Simulation summary

PBE predicts that Ta2LuLaO8 (space group C2, No. 5) has a computed minimum direct band gap of 4.087 eV.
PBE predicts that ordered Sc0.5In0.25Al0.25N (space group Cmmm, No. 65) (ε = +2% along [100], all other strain components zero) has a computed minimum direct band gap of 0.856 eV.
GFN1-xTB (tight binding) predicts that 2H-WSSe has a computed minimum direct band gap of 2.082 eV. In the lab, WSSe (alloy, P63/mmc) shows an optical gap of 1.77 eV (1 layer, micro-photoluminescence peak).
GW (G0W0 from PBE) gives wurtzite BP (+2% biaxial strain parallel to (0001)) a computed minimum direct band gap of 3.457 eV. In experiments on BP (F-43m), the smallest direct gap is 4.25 eV (film, photo- and electroreflectance).
PBE gives a nanosheet of MoTe2 (strained +3.6% along both in-plane axes) a computed minimum direct band gap of 0.829 eV.
WC predicts that BiNaRb2Cl6 (space group P4/mmm, No. 123) (+2% biaxial strain parallel to (001)) has a computed minimum direct band gap of 1.513 eV.
PBE0 gives rutile MgF2 (space group P42/mnm, No. 136) a computed minimum direct band gap of 9.977 eV. As measured, it has a band gap of 12.0 eV.
PBE+SOC gives ordered InP0.75As0.25 (space group Amm2, No. 38) a computed minimum direct band gap of 0.203 eV.
GW (G0W0 from PBE) gives alpha-LiAlO2 (space group R-3m) (+0.5% uniaxial strain along [0001]) a computed minimum direct band gap of 9.311 eV.
HSE06@PBE predicts that ordered In0.5Al0.5P (space group P-4m2, No. 115) (biaxially strained by +1.6% in the (001) plane, cell otherwise fixed) has a computed minimum direct band gap of 2.128 eV. As measured, In0.5Al0.5P (alloy, F-43m) has a smallest direct gap of 2.69 eV (film, 5 K).
HSE06@PBE gives GaAlAsSb (space group R3m) a computed minimum direct band gap of 1.013 eV.
HSEsol predicts that GaIn5PAs5 (space group P3m1, No. 156) has a computed minimum direct band gap of 0.250 eV.